DFT results

Si3P4 (Fd-3m, no. 227) by MACE-MPA-0 (machine-learned potential) => formation energy -0.02 eV/atom
MgCd4SSe4 (Imm2, no. 44) by GGA-PBEsol (remark: doubtful) => static dielectric constant 10.1
InPbCrF6 (P3) by r2SCAN+rVV10 => bulk modulus 27 GPa
SnSi7 (P3m1, no. 156) by GGA-PBEsol => volume 21.6 Å³/atom
GaAl3N2As2 (Cmm2, no. 35) by HSE06 => formation energy -0.53 eV/atom
ScCdGaAl (Pmmm, no. 47), constrained to the ScZnGaAl lattice by HSE06 => calculated band gap 0.00 eV
Pb2Ge3C (Cm, no. 8), pressure: 4 GPa by r²SCAN => calculated band gap 0.00 eV
Ba2BiSbO6 (R-3) by LDA => formation energy -2.44 eV/atom
Zn3TeS2 (I212121, no. 24), (001) plane strained biaxially by +3%, remaining dimensions unchanged by Stillinger-Weber (force field) => energy relative to the unstrained cell 24.03 meV/atom, mean in-plane stress, positive in tension 5.170 GPa
Au2Cu3 (I4/mmm), at 3 GPa by AM05 => density of states within about 0.2 eV of the Fermi level 0.294 states/eV per atom
Al6PAs4Sb (P3m1, no. 156) by PET-OMAD-S (machine-learned potential) => volume 23.4 Å³/atom
Na3Nb2BiO9 (P-3m1) by r²SCAN => mean electron effective mass 0.37 m_e
Sn4PbGeSi2 (I-4, no. 82) by GAM => volume 32.2 Å³/atom
Pt2AgIn (P4/mmm, no. 123) by GGA-PBEsol => lowest optical phonon at the zone centre (negative if imaginary) 94.06 cm⁻¹
HfZrO4 (Cmmm, no. 65) by GGA-PBEsol => lowest optical phonon at the zone centre (negative if imaginary) 109.8 cm⁻¹, mean lattice thermal conductivity at 300 K 19.38 W/(m K), mean lattice thermal conductivity at 300 K with a single isotope of each element 19.56 W/(m K)
Pb3CdSTe3 (R3m, no. 160) by GGA-PBEsol (remark: without LO-TO splitting) => highest zone-center phonon frequency 186 cm-1
TiOs2Pb (Fm-3m, no. 225) by PET-MAD-S 1.6 (machine-learned potential) => bulk modulus 201 GPa
ZnSb2 (Pna21, no. 33) by HSE06 => lowest optical phonon at the zone centre (negative if imaginary) 40.44 cm⁻¹
antiperovskite Ca3SnO (Pm-3m) by rev-vdW-DF2 => lowest optical phonon at the zone centre (negative if imaginary) 114.1 cm⁻¹
SnZn4Se5 (Imm2, no. 44), (001) plane strained biaxially by +1%, remaining dimensions unchanged by r²SCAN => lowest optical phonon at the zone centre (negative if imaginary) 27.68 cm⁻¹, mean electronic relative permittivity 7.356, long-wavelength refractive index (mean over directions) 2.712
Ga3AlPAs3 (R3m, no. 160), (11-20) in-plane biaxial strain of -1.2% by HSE06 => calculated band gap 1.86 eV
WPt2 (Immm, no. 71), (001) in-plane biaxial strain of +1% by r2SCAN+D3(BJ)-ATM => volume 15.3 Å³/atom
H (Pa-3), at 2 GPa by PBEsol+D3 (remark: without LO-TO splitting) => highest zone-center phonon frequency 4064 cm-1; vs lab value: H2 (P63/mmc) at ambient pressure: highest zone-centre phonon = 4150 cm⁻¹ (coherent Raman spectroscopy of the Q1(0) vibron)
LaRuC2 (Cmcm) by PET-OMat-S (machine-learned potential) => volume 14.5 Å³/atom